Calculated properties

formula & space group & case & functional & remark & result & measured \\
\hline
BaCaSbH & P63mc & - & MACE-MPA-0 (machine-learned potential) & - & C44 21.64 GPa; Poisson's ratio (Voigt–Reuss–Hill average) 0.258; v$_{L}$ (polycrystal) 3.594 km s⁻¹; polycrystalline transverse sound velocity 2.052 km s⁻¹; θ$_{D}$^el 211.9 K & - \\
Cu$_{2}$InSb & P4/mmm & - & PBEsol & - & calculated E$_{g}$ 0.00 eV & - \\
Mn$_{3}$CoFe$_{4}$B$_{4}$ & Amm2 & - & r2SCAN & - & D$_{calc}$ 7.227 g cm⁻³; average nearest-neighbor distance ⟨d$_{NN}$⟩ 2.114 Å; a 7.264 Å; b-axis lattice constant 4.270 Å; c 7.265 Å; average nearest-neighbor distance at the 15-coordinate Mn site 2.528 Å & - \\
MgTaCu4 & F-43m & - & sX-LDA & - & calculated E$_{g}$ 0.00 eV & - \\
ZnCd$_{2}$Mg$_{3}$Se$_{6}$ & P3m1 & - & PBEsol & - & θ$_{D}$^el 211.6 K & - \\
AgAlBa$_{2}$O$_{4}$ & P4/mmm & - & PBEsol & doubtful & conduction-band effective mass 1.41 mₑ & - \\
AlCr$_{6}$P & Pm-3 & - & MS1 & - & volume per atom 11.2 A^3/atom & - \\
KBrF$_{6}$ & R-3m & - & SevenNet-l3i5+D3(BJ) (machine-learned potential) & - & volume per atom 15.1 A^3/atom & - \\
In$_{2}$Ag$_{2}$MgSr & P-3m1 & biaxial ε$_{∥}$ = +1%, (0001) plane & r2SCAN & - & perpendicular strain ε$_{⊥}$ along the (0001) normal -0.537 % & - \\
Ag8Sn & I4/mmm & - & r²SCAN+SOC & - & ΔE$_{f}$ 0.01 eV/atom & - \\
CoNaCs$_{2}$C$_{6}$N$_{6}$ & Fm-3m & biaxial ε$_{∥}$ = +2.4%, (001) plane & PBEsol & - & volume per atom 20.8 A^3/atom & - \\
Ag$_{5}$ScMg$_{4}$ & P4/mmm & - & LAK & - & power reflection coefficient at 589 nm 60.10 %; n(589 nm) 1.740; k (589 nm) 3.152; n(193 nm) 0.879; k (193 nm) 1.533 & - \\
AlNi$_{5}$Re & P4/mmm & - & r2SCAN & - & polycrystalline transverse sound velocity 2.504 km s⁻¹; θ$_{D}$^el 362.4 K & - \\
9R-ZnS & R3m & - & PET-MAD-S 1.6+D3(BJ) (machine-learned potential) & - & volume per atom 19.3 A^3/atom & ZnS (10-layer polytype, P63mc): volume 19.76 Å³/atom (diffraction) \\
AlAu$_{5}$ & P4/mmm & - & r2SCAN & - & DOS within ~0.2 eV of E$_{F}$ 0.271 states/eV per atom & - \\
SO$_{2}$ & Ima2 & - & r2SCAN & - & volume per atom 22.2 A^3/atom & SO2 (Aea2): volume 18.45 Å³/atom (143 K, diffraction) \\
RhFe$_{7}$Mn$_{4}$Si$_{4}$ & P-43m & - & LDA & doubtful: it includes the strain energy of another functional's geometry & ΔE$_{f}$ -0.41 eV/atom & - \\
C$_{2}$N$_{2}$Te$_{3}$ & Pnma & - & PBEsol & doubtful: it includes the strain energy of another functional's geometry & ΔE$_{f}$ 0.61 eV/atom & - \\
TiW6Al & P4/mmm & - & MACE-MPA-0 (machine-learned potential) & - & ΔE$_{f}$ 0.00 eV/atom & - \\
InCdAg$_{3}$Au$_{4}$ & P-1 & P-1 ordered phase, 100% dissimilar pairs & PBEsol & - & volume per atom 17.5 A^3/atom & - \\
Zr3W & Immm & - & PBEsol & - & DOS within ~0.2 eV of E$_{F}$ 1.167 states/eV per atom; Fermi velocity averaged over the Fermi surface 3.683 10⁵ m/s; isotropic shear modulus μ (Hill approximation) 45.73 GPa; E$_{VRH}$ 121.1 GPa; Poisson's ratio (Voigt–Reuss–Hill average) 0.324; v$_{L}$ (polycrystal) 4.334 km s⁻¹ & - \\
Hg$_{6}$PbTe$_{7}$ & R3m & - & r2SCAN & - & ΔE$_{f}$ -0.19 eV/atom & - \\
ordered SnS$_{1.5}$Se$_{0.5}$ & P-1 & - & DD-RSH-CAM & - & calculated E$_{g}$ 1.96 eV & - \\
Cu2CoI4 & Fmm2 & +0.75% biaxial strain in the (001) plane & HSE06 & - & total magnetic moment per atom 0.00 Bohr magnetons per atom & - \\